MgZn3O4 [Pmn21] / r2SCAN+rVV10 / net magnetization: 0.00 Bohr magnetons per atom
lutetium oxide hydroxide [Amm2] / r2SCAN / volume: 11.1 Å³ per atom
Hf2 N3 Sc1 [P-3m1], (10-12) surface plane / r2SCAN / r2SCAN molecular adsorption energy of H2O: -0.69 eV
Be4 Te5 Zn1 [R3m] / r2SCAN / theoretical density: 5.16 g/cm^3 / decomposition energy ΔE_d (compound minus competing phases): 24 meV per atom / cohesive energy of the solid: 3.26 eV per atom
Ba2 Bi2 O5 [Pbam] / r2SCAN / modulus of rigidity: 35 GPa / Young modulus: 89 GPa
Au2 Ca5 Sb1 [I4/mcm] / r2SCAN / modulus of rigidity: 19 GPa / Young modulus: 50 GPa
Sc1 Te3 [P3m1] / r2SCAN+D4 / volume: 31.3 Å³ per atom
RbLiMg2I6 [P-31m] / HSE06 / calculated minimum direct energy gap: 4.60 eV
Pd2MnIn [Fm-3m], (110) surface / r2SCAN / workfunction: 4.43 eV
Ga1 Li1 O4 V1 [Imma] / r2SCAN / volume: 10.1 Å³ per atom
V3W13SnAs [Amm2] / r2SCAN (remark: the magnetic order is undecided) / net magnetization: 0.00 Bohr magnetons per atom
Lu1 O3 Rh1 [Pca2_1] / r2SCAN / E_f: -2.27 eV per atom; vs experiment: Lu1 O3 Rh1 (Pnma): formation enthalpy = -1180 kJ/mol, or -2.45 eV per atom (at 298 K, by a solid-electrolyte electrochemical cell)